{"formula": "SbB₃As₄", "sg": "#115", "xc": "PET-MAD-S 1.6 (machine-learned potential)", "frequency of the lowest Γ-point optical mode (negative values denote imaginary frequencies) [cm-1]": -72.76}
{"formula": "RuNiCaSi₂", "sg": "#119", "xc": "GGA-PBEsol", "formation energy per atom [eV per atom]": -0.73}
{"formula": "Pd₂P₄S₅O₇", "sg": "#1", "xc": "r²SCAN", "remark": "doubtful: the cell and its end members may not have kept one structure", "enthalpy of mixing ΔH_mix from the Pmna end members PdP₂O₆ and PdP₂S₆ [meV per atom]": -3.846}
{"formula": "PbCd₂S₂Te", "sg": "#156", "xc": "PBEsol+D3", "formation energy per atom [eV per atom]": -0.42}
{"formula": "GaIn₄N₅", "sg": "#44", "xc": "SOGGA11", "remark": "without LO-TO splitting", "highest-frequency Γ mode without LO–TO splitting [cm-1]": 618}
{"formula": "Pt₃LaB", "sg": "#221", "xc": "GGA-PBEsol", "formation energy per atom [eV per atom]": -0.66}
{"formula": "CSi₃", "sg": "#164", "xc": "GGA-PBEsol", "remark": "without LO-TO splitting", "highest-frequency Γ mode without LO–TO splitting [cm-1]": 735}
{"formula": "CsSiH₂", "sg": "#5", "xc": "GGA-PBEsol", "average volume per atom [Å³ per atom]": 26.0}
{"formula": "NaLiCa2AsP", "sg": "Pm", "case": "2 + 2 superlattice", "xc": "r2SCAN+D3(BJ)", "remark": "doubtful", "electron band mass [mₑ]": 0.63}
{"formula": "Sn₂Ge₂SSe₃", "sg": "#160", "xc": "MACE-MPA-0 (machine-learned potential)", "single-crystal elastic constant C44 [GPa]": 12.59, "Poisson's ratio (Voigt–Reuss–Hill average)": 0.280, "polycrystalline longitudinal elastic wave velocity v_l [km/s]": 2.516, "transverse elastic wave velocity in the polycrystal [km/s]": 1.390, "θ_D^el [K]": 157.4}
{"formula": "La₂AsTe", "sg": "#123", "xc": "r²SCAN", "electronic density of states near the Fermi level (within about 0.2 eV) [states/eV per atom]": 0.400, "Fermi-surface average of v_F [10⁵ m/s]": 6.718, "Hill shear modulus [GPa]": 36.11, "Hill Young's modulus E_H [GPa]": 91.40, "single-crystal elastic constant C11 [GPa]": 111.7, "single-crystal elastic constant C12 [GPa]": 65.36}
{"formula": "TlLa₂RbSe₄", "sg": "#187", "xc": "r²SCAN", "remark": "without LO-TO splitting", "highest-frequency Γ mode without LO–TO splitting [cm-1]": 190}
{"formula": "Ba₂Ge", "sg": "#225", "xc": "GGA-PBEsol", "average volume per atom [Å³ per atom]": 40.4, "measured": "Ba2Ge (Pnma): volume = 38.42 Å³/atom (diffraction)"}
{"formula": "W₃MoTa₆", "sg": "#38", "xc": "PET-MAD-S 1.6 (machine-learned potential)", "remark": "without LO-TO splitting", "highest-frequency Γ mode without LO–TO splitting [cm-1]": 201}
{"formula": "KBe4As3", "sg": "P4/mmm", "xc": "GGA-PBEsol", "remark": "doubtful", "low-frequency dielectric constant": 15.8}
{"formula": "MoTlOCl4", "sg": "C2", "xc": "r²SCAN", "maximum local spin moment [μ_B]": 0.468}
{"formula": "V₂TiC₂", "sg": "#166", "xc": "optB88-vdW", "remark": "doubtful: it includes the strain energy of another functional's geometry", "formation energy per atom [eV per atom]": -0.73}
{"formula": "SiO2", "sg": "P21/c", "case": "-1.5% biaxial strain in the (100) plane", "xc": "non-SCC DFTB (tight binding)", "remark": "doubtful: the cells may differ in a second way, such as a distortion that only some of them made, so their differences needn't come from the stated change", "direction-averaged in-plane stress σ_ip (positive for tension) [GPa]": -0.331}
{"formula": "CaAu2Sn2", "sg": "I4/mmm", "xc": "PET-OMat-S (machine-learned potential)", "formation energy per atom [eV per atom]": -0.42}
{"formula": "Ru₂ZrSi₂", "sg": "#139", "xc": "LAK", "electronic density of states near the Fermi level (within about 0.2 eV) [states/eV per atom]": 0.326}
{"formula": "W₃Nb", "sg": "#71", "case": "at 6 GPa", "xc": "rev-vdW-DF2", "average volume per atom [Å³ per atom]": 16.0}
{"formula": "Ta₂BiInO₈", "sg": "#2", "case": "+1.6% biaxial strain in the (001) plane, other dimensions held", "xc": "HSE", "average nearest-neighbor distance [Å]": 1.988, "distance from bismuth to the closest atom in its first coordination shell [Å]": 2.207, "longest Bi–X distance (X = first-shell neighbor) [Å]": 2.996}
{"formula": "AuPtNb₂", "sg": "#123", "case": "on the lattice of Nb2PtNi", "xc": "GGA-PBEsol", "unscreened plasma energy averaged over polarisation directions [eV]": 6.646, "ω_p (basal plane) [eV]": 7.036, "Drude plasma energy ħω_p along the c axis [eV]": 5.790, "product of resistivity and electron mean free path, averaged over directions [10⁻¹⁶ Ω m²]": 7.758, "basal-plane ρλ [10⁻¹⁶ Ω m²]": 6.914, "bulk resistivity × MFP, c direction [10⁻¹⁶ Ω m²]": 10.27}
{"formula": "RuTi₃CN₃", "sg": "#160", "xc": "LDA", "remark": "doubtful: it includes the strain energy of another functional's geometry", "formation energy per atom [eV per atom]": -1.38}
{"formula": "Cu₃Ca₂", "sg": "#71", "xc": "HSE", "calculated bandgap [eV]": 0.00}
{"formula": "MgIn₂S₄ (magnesium thioindate)", "sg": "#121", "xc": "AM05", "remark": "doubtful", "hole conductivity effective mass (directional harmonic mean) [mₑ]": 0.569}
{"formula": "SrSF", "sg": "#12", "xc": "LDA", "transverse elastic wave velocity in the polycrystal [km/s]": 2.805, "θ_D^el [K]": 352.5}
{"formula": "CsCl-type strontium monoxide", "xc": "N12", "calculated lowest direct band-gap energy E_dir [eV]": 2.817, "measured": "SrO (phase not stated): smallest direct gap = 5.79 eV (2 K, at X)"}
{"formula": "Zn₂PBr", "sg": "#122", "xc": "r2SCAN+D3(BJ)-ATM", "frequency of the lowest Γ-point optical mode (negative values denote imaginary frequencies) [cm-1]": 45.87, "mean electronic dielectric constant ε_∞": 5.854, "polarization-averaged long-wavelength refractive index": 2.420, "refractive index difference n_e − n_o": 0.043}
{"formula": "Ag₂HgI₄ (silver mercuric iodide)", "sg": "#111", "xc": "r²SCAN", "remark": "without LO-TO splitting", "highest-frequency Γ mode without LO–TO splitting [cm-1]": 118}
{"formula": "Rb2MgGeTe4", "sg": "I-42m", "xc": "GGA-PBEsol", "hole conductivity effective mass (directional harmonic mean) [mₑ]": 0.698, "Hill shear modulus [GPa]": 9.46, "Hill Young's modulus E_H [GPa]": 24.19, "single-crystal elastic constant C11 [GPa]": 31.38, "single-crystal elastic constant C12 [GPa]": 10.76}
{"formula": "CdGa4P4Se", "sg": "R3m", "case": "+1.8% shear strain between [1-100] and [11-20]", "xc": "HSE", "average nearest-neighbor distance [Å]": 2.393, "distance from gallium to the closest atom in its first coordination shell [Å]": 2.372, "longest Ga–X distance (X = first-shell neighbor) [Å]": 2.423}